crystal; space group; functional; remark; result; experiment
ilmenite NaBiO3; R-3; PBE; -; heat of formation -1.15 eV atom⁻¹; -
β-Ag2Te; P21/c; HSEsol; -; volume 22.1 Å³ per atom; volume 22.58 Å³/atom (295 K, diffraction)
hexagonal HoMnO3; P63cm, no. 185; PBEsol; -; volume 11.9 Å³ per atom; volume 12.43 Å³/atom (diffraction)
orthorhombic LiFePO4; Pnma, no. 62; HSEsol; -; volume 10.1 Å³ per atom; volume 10.41 Å³/atom (293 K, diffraction)
cubic Na2O; Fm-3m, no. 225; AM05; -; a-axis lattice constant 5.564 Å; a = 5.55 Å (295 K)
monoclinic W18O49; P2/m, no. 10; PBE+D3; -; "a-axis lattice constant 14.118 Å; cell length b 3.802 Å; length of lattice vector c 17.798 Å; crystallographic angle β 110.61 °"; a = 18.329, b = 3.784, c = 14.037 Å (polycrystal, powder X-ray diffraction, on the paper's own axes)
CsCl-type TmCd; -; r2SCAN+D3; -; a-axis lattice constant 3.644 Å; a = 3.663 Å (CsCl type, 298 K)
cubic LaRu4Sb12; Im-3, no. 204; r2SCAN0; -; heat of formation -0.57 eV atom⁻¹; -
orthorhombic EuCdGeS4; Ama2, no. 40; HSE06+D3; -; spin contribution to the Eu magnetic moment 6.89 μB; -
CdTe; -; LAK; -; "G_iso 13.2 GPa; isotropic Young's modulus 35.3 GPa; orientation-averaged Poisson's ratio 0.338; single-crystal elastic constant C11 47.5 GPa; single-crystal elastic constant C12 30.5 GPa; single-crystal elastic constant C13 30.5 GPa"; shear modulus 14.2 GPa, Young's modulus 37 GPa (zincblende), Poisson's ratio 0.4, C11 53.8 GPa (single crystal, 300 K), C12 36.8 GPa (cubic, single crystal)
SrHfO3; Pnma; RPBE; -; "a-axis lattice constant 5.897 Å; cell length b 8.297 Å; length of lattice vector c 5.857 Å"; a = 4.069 Å (perovskite, on the paper's own axes)
tetragonal LuNi2B2C; I4/mmm, no. 139; LAK; -; "single-crystal elastic constant C33 336 GPa; single-crystal elastic constant C44 62.8 GPa; single-crystal elastic constant C66 156 GPa"; C33 306.8 GPa (77 K, ultrasonic phase method), C44 59.7 GPa (77 K, ultrasonic phase method), C66 157.1 GPa (77 K, ultrasonic phase method)
iron pyrite (FeS2); -; RPBE; -; spin contribution to the Fe magnetic moment 0.00 μB; -
A15 Cr3Ga; -; HSE06; -; a-axis lattice constant 4.990 Å; a = 4.645 Å (Cr3Si type)
NaCl-type CaTe; -; SCAN; -; "single-crystal elastic constant C33 90.2 GPa; single-crystal elastic constant C44 20.8 GPa; single-crystal elastic constant C66 20.8 GPa"; -
Cr3Si-type Mo3Si; -; LDA; -; bulk modulus K 280 GPa; -
modified-fluorite RuO2; -; LAK; -; heat of formation -1.26 eV atom⁻¹; RuO2 (P42/mnm): formation enthalpy -305 kJ/mol, or -1.054 eV/atom
cubic antiperovskite MgNi3C; -; r2SCANh; -; volume 10.7 Å³ per atom; -
monoclinic K3Cr2P3S12; P21/c, no. 14; vdW-DF-cx; "it relaxed far from the starting structure; in its own antiferromagnetic order"; magnetization M 0.00 Bohr magnetons per atom; -
spinel Sn3N4; -; PBEsol; -; volume 13.2 Å³ per atom; -
TlAgTe2; I-4m2; r2SCAN+D3; -; "a-axis lattice constant 3.517 Å; length of lattice vector c 18.796 Å"; a = 3.92, c = 15.22 Å (298 K)
orthorhombic ZrPt; Cmcm, no. 63; HSE06, corrected for spin-orbit coupling; -; heat of formation -1.25 eV atom⁻¹; formation enthalpy -190 kJ/mol
orthorhombic KY(TeO3)2; Pnma, no. 62; HSE06; -; volume 18.2 Å³ per atom; volume 17.39 Å³/atom (298 K, diffraction)
monoclinic KEuPSe4; P21/m, no. 11; rev-vdW-DF2; -; heat of formation -0.98 eV atom⁻¹; -